| compound | space group | system | functional | remark | result | observed |
|---|---|---|---|---|---|---|
| FeNiB2 | Amm2 | (110) surface, 4.1 Å film | GGA-PBEsol | - | mean distance to the nearest neighbour 1.880 Å; distance between the film's outermost nuclei 2.930 Å; shortest distance between two atoms 1.751 Å | - |
| GeSi<sub>3</sub>C<sub>3</sub>Sn | P3m1, trigonal | neutral H interstitial, vs. pure elements, 32 atoms/cell | MACE-MPA-0 (machine-learned potential) | - | formation energy 1.02 eV | - |
| InGaAl2P4 | R3m | (11-20) surface, 9.8 Å film | r²SCAN | - | ionization energy 5.73 eV | - |
| PbGe<sub>7</sub> | Pmm2, orthorhombic | neutral Li interstitial, lead-rich, 32 atoms/cell | GGA-PBEsol | - | formation energy -0.14 eV | - |
| ordered WSe<sub>1.5</sub>Te<sub>0.5</sub> | Pmc2<sub>1</sub>, orthorhombic | 2D sheet, 1L | PBE+D3(BJ) | doubtful | ionization energy 5.14 eV | - |
| m-hafnium dioxide | - | - | SevenNet-0 (machine-learned potential) | - | volume 11.6 Å³/atom | volume = 11.53 Å³/atom (diffraction) |
| TlCl | Fm-3m | (001) surface, 6.5 Å film | GGA-PBE | - | ionization energy 5.64 eV | - |
| NiB | Cmcm | (001) surface, 10.4 Å film | GGA-PBE | - | density of states within about 0.2 eV of the Fermi level 0.284 states/eV per atom | - |
| Hf6C5 | C2/m | - | GGA-PBEsol | - | volume 13.4 Å³/atom | - |
| FeAsCl(010) surface | Pmn2<sub>1</sub>, orthorhombic | 11.4 Å thick film | GGA-PBEsol | doubtful | mean distance to the nearest neighbour 2.213 Å; distance between the film's outermost nuclei 10.47 Å; shortest distance between two atoms 2.152 Å | - |
| wurtzite AlP | P63mc | - | LDA | - | lattice constant a 3.837 Å; lattice constant c 6.303 Å | - |
| NbWS<sub>2</sub>Se<sub>2</sub> | P3m1, trigonal | Ta atom occupying a W lattice site, substituted fraction x = 1/4 | LDA | doubtful | density of states within about 0.4 eV of the Fermi level 0.500 states/eV per atom | - |
| orthorhombic perovskite barium titanium oxide | - | (001) biaxial strain, ε<sub>∥</sub> = +0.5% | GGA-PBE | - | calculated widest gap near the Fermi level 2.345 eV; calculated gap between filled and empty levels 2.345 eV | unstrained BaTiO3 (perovskite, P4mm): band gap = 3.3 eV (approximate) |
| BaMn<sub>2</sub>P<sub>2</sub>(101) surface | I4/mmm, tetragonal | 10.8 Å thick film | r²SCAN | - | density of states within about 0.2 eV of the Fermi level 0.491 states/eV per atom; spin polarisation near the Fermi level -7.64 %; largest spin moment on one atom 3.024 μB | - |
| ZrTaC<sub>2</sub> | P4/mmm, tetragonal | neutral Zr on the Ta site, vs. pure elements, 32 atoms/cell | GGA-PBE | - | formation energy -0.65 eV | - |
| CdHgSTe(11-20) surface | R3m, rhombohedral | 8.9 Å thick film | PET-OMAD-S (machine-learned potential) | - | surface energy 0.16 J/m2 | - |
| magnesium tin nitride(11-20) surface | P3m1, trigonal | 6.8 Å thick film | rev-vdW-DF2 | - | electron affinity 4.93 eV | - |
| fluorite-type lutetium dihydride | Fm-3m, cubic | - | GGA-PBE | - | volume 10.5 Å³/atom | volume = 10.62 Å³/atom (diffraction) |
| GeSeS | Ima2, orthorhombic | - | PET-OMAD-S (machine-learned potential) | doubtful: it includes the strain energy of another functional's geometry | energy of mixing from GeSe2 and GeS2 in the Ibam structure 3.513 meV/atom | - |
| wurtzite GaN | P63mc | (11-20) surface, 8.0 Å film | WC | - | electron affinity 4.01 eV | GaN (P63mc): electron affinity = 4.1 eV (n-type) |
| Mg3Zn2Cd3S8 | Pm | - | PET-OMAD-S+D3(BJ) (machine-learned potential) | - | formation energy -1.02 eV/atom | - |
| L12 PtNi3 | Pm-3m | (111) surface, 4.2 Å film | GGA-PBE | - | mean distance to the nearest neighbour 2.513 Å; distance between the film's outermost nuclei 2.132 Å; shortest distance between two atoms 2.491 Å | - |
| BeFeNiSi | - | (110) thin film, around 8 Å in thickness | GGA-PBEsol | doubtful | lattice constant a 3.782 Å; lattice constant b 5.348 Å; mean distance to the nearest neighbour 2.280 Å; height between the outermost atoms 5.840 Å | - |
| ordered Hf<sub>0.5</sub>Zr<sub>0.5</sub>O<sub>2</sub>(010) surface | P2<sub>1</sub>/m, monoclinic | 7.2 Å thick film | LDA | doubtful: it includes the strain energy of another functional's geometry | surface energy 1.32 J/m2 | - |
| Al<sub>2</sub>TaNbO<sub>8</sub> | Cm, monoclinic | neutral O monovacancy (site 8 of 8), vs. pure elements, 36 atoms/cell | GGA-PBEsol | - | formation energy 6.43 eV | - |
| cadmium tin diarsenide(11-20) surface | R-3m, rhombohedral | 8.0 Å thick film | r²SCAN | - | surface energy 0.52 J/m2 | - |
| Na<sub>3</sub>Ba<sub>3</sub>BiP<sub>2</sub> | P-6, hexagonal | - | r²SCAN | - | bulk modulus 32 GPa | - |
| ordered Mg<sub>0.5</sub>Zn<sub>0.5</sub>O | P3m1, trigonal | neutral O monovacancy (next to 3 Mg and 1 Zn), vs. pure elements, 36 atoms/cell | GGA-PBEsol | - | formation energy 5.40 eV | - |
| BaCuInH6 | F-43m | (110) surface, 10.8 Å film | GGA-PBE | - | density of states within about 0.2 eV of the Fermi level 0.170 states/eV per atom | - |
| face-centered cubic elemental silver(110) surface | - | 11.7 Å thick film | SCC-DFTB (tight binding) | - | surface energy 1.23 J/m2 | Ag (Fm-3m): mean surface energy = 1.14 J/m² (crystal-vapour) |
| Fe<sub>3</sub>Co<sub>2</sub>Ni | P4/mmm, tetragonal | - | GGA-PBEsol | - | density of states within about 0.4 eV of the Fermi level 0.968 states/eV per atom; spin polarisation near the Fermi level -66.39 %; largest spin moment on one atom 2.728 μB | - |
| GaBAl<sub>2</sub>N<sub>4</sub> | Pm, monoclinic | - | r²SCAN | doubtful: it includes the strain energy of another functional's geometry | energy of mixing from GaAlN2 and BAlN2 in the Pmn21 structure 69.75 meV/atom | - |